- UGa$_2$ [P6/mmm, no. 191]: DFT-r2SCAN E$_{form}$ -0.39 eV per atom [measured: formation enthalpy = -121 kJ/mol (give or take 0.062, at 298 K, by liquid gallium solution calorimetry)]
- half-Heusler LaPdBi: r2SCAN+rVV10 E$_{form}$ -1.09 eV per atom
- Al$_2$SnO$_4$ [R3, no. 146]: DFT-HSE06 E$_{form}$ -2.50 eV per atom
- demicheleite-(Cl) (BiSCl) [Pnma]: r2SCAN+rVV10 E$_{form}$ -0.83 eV per atom [measured: formation enthalpy = -207.5 kJ/mol (powder, 298 K, decomposition pressure measurements)]
- ScIr$_2$Si$_2$ [I4/mmm, no. 139]: DFT-PBEsol E$_{form}$ -1.01 eV per atom
- La$_2$Hf$_5$Be$_{12}$ [R$\bar{3}$m, no. 166]: DFT-r2SCAN E$_{form}$ -0.14 eV per atom
- chalcopyrite CuGaS$_2$ [I$\bar{4}$2d, no. 122]: r2SCAN+rVV10 E$_{form}$ -0.71 eV per atom
- La9Ru4In5 [I4/mmm]: DFT-r2SCAN E$_{form}$ -0.53 eV per atom